Crystal & Space group & Functional & Remark & Result & experiment \\
\hline
NaH$_{2}$S(SeH) & Pmc2$_{1}$ & rev-vdW-DF2 & - & calculated smallest direct gap 2.76 eV & - \\
BaAgHTe & P3m1 & DFT-HSE06 & - & calculated smallest direct gap 2.60 eV; crystal density 6.14 g/cm³; energy above the lowest-energy combination of other phases 109 meV per atom & - \\
γ-tin difluoride & - & DFT-HSE06 & - & calculated smallest direct gap 4.90 eV & - \\
Ba$_{2}$AuBO$_{3}$ & P$\bar{3}$m1 & r2SCAN+rVV10 & - & calculated smallest direct gap 2.94 eV & - \\
monoclinic WCdSr2O6 & - & DFT-r2SCAN & - & calculated smallest direct gap 3.73 eV & - \\
GeTeSe & I2$_{1}$2$_{1}$2$_{1}$ & DFT-HSE06 & - & calculated smallest direct gap 1.45 eV & - \\
lanthanum calcium borate & C2 & DFT-HSE06 & - & calculated smallest direct gap 7.63 eV & band gap = 8.3 eV \\
Tl$_{2}$PtTiSe$_{4}$ & I4/mcm & DFT-HSE06 & - & calculated smallest direct gap 1.03 eV & - \\
cubic dimagnesium germanide & - & DFT-HSE06 & - & calculated smallest direct gap 1.80 eV & smallest direct gap = 1.64 eV \\
SrZnSiSe$_{4}$ & Ama2 & DFT-HSE06 & - & calculated smallest direct gap 3.15 eV & - \\
double perovskite WCdBa2O6 & Fm-3m & DFT-HSE06 & - & calculated smallest direct gap 4.80 eV; crystal density 7.60 g/cm³; energy above the lowest-energy combination of other phases -27 meV per atom & - \\
LiWSbO$_{6}$ & Pbcn & DFT-HSE06 & - & calculated smallest direct gap 3.28 eV & - \\
orthorhombic SrSnGeSe4 & Ama2 & r2SCAN+rVV10 & - & calculated smallest direct gap 1.36 eV & - \\
ScCdAsSe & P3m1 & HSE06+D3 & - & calculated smallest direct gap 1.75 eV; crystal density 5.57 g/cm³ & - \\
C$_{2}$H$_{12}$B$_{10}$ & C2/m & DFT-HSE06 & - & calculated smallest direct gap 7.58 eV & - \\
Si2SBr2 & Cmcm & DFT-HSE06 & - & calculated smallest direct gap 1.58 eV & - \\
GaAl$_{2}$N$_{3}$ & P3m1 & DFT-HSE06 & - & calculated smallest direct gap 4.13 eV & GaAl2N3 (alloy, P63mc): band gap = 4.87 eV (film, optical transmittance and reflectance) \\
CsZnAs & Cmce & DFT-HSE06 & - & calculated smallest direct gap 1.49 eV & - \\
LaCdO$_{2}$I & Cmc2$_{1}$ & vdW-DF3-opt2 & - & calculated smallest direct gap 1.93 eV & - \\
CsSbO$_{3}$ & P2$_{1}$/m & DFT-HSE06 & - & calculated smallest direct gap 4.32 eV & - \\
LuCu$_{4}$Se$_{2}$I$_{3}$ & P3m1 & DFT-HSE06 & - & calculated smallest direct gap 1.74 eV; crystal density 6.20 g/cm³; energy above the lowest-energy combination of other phases 18 meV per atom & - \\
CdSnTeO$_{6}$ & R3 & DFT-HSE06 & - & calculated smallest direct gap 3.43 eV; crystal density 6.00 g/cm³; energy above the lowest-energy combination of other phases 93 meV per atom & - \\
Li$_{2}$Sn$_{2}$Te$_{3}$ & R$\bar{3}$m & DFT-HSE06 & - & calculated smallest direct gap 0.99 eV & - \\
rubidium iodate & R3m & DFT-HSE06 & - & calculated smallest direct gap 4.26 eV; calculated band gap with SOC 4.07 eV; crystal density 4.48 g/cm³; energy above the lowest-energy combination of other phases -103 meV per atom & band gap = 4.0 eV (powder), optical gap = 4.0 eV (at an unstated temperature), density = 4.56 g/cm³ \\
cubic ScInF6 & Fm-3m & DFT-HSE06 & - & calculated smallest direct gap 8.33 eV & - \\
NaOH & Pbcm & DFT-HSE06 & - & calculated smallest direct gap 5.29 eV; crystal density 2.28 g/cm³; energy above the lowest-energy combination of other phases 8 meV per atom & NaOH (Cmcm): density = 2.03 g/cm³ \\
6H-barium metagermanate & - & DFT-HSE06 & - & calculated smallest direct gap 2.53 eV & - \\
LiTbTe$_{2}$ & I4$_{1}$/amd & DFT-HSE06 & 4f levels left out & calculated smallest direct gap 1.48 eV & - \\
LuCuS$_{2}$ & P3m1 & DFT-HSE06 & - & calculated smallest direct gap 3.13 eV & - \\
hexagonal indium zinc sulfide & P3m1 & DFT-HSE06 & - & calculated smallest direct gap 1.23 eV & ZnIn2S4 (P63mc): band gap = 2.46 eV (powder, diffuse reflectance) \\
CsVN$_{2}$ & Fd$\bar{3}$m & DFT-HSE06 & - & calculated smallest direct gap 1.28 eV & - \\
NaSrAlWO$_{6}$ & F$\bar{4}$3m & DFT-HSE06 & - & calculated smallest direct gap 4.00 eV & - \\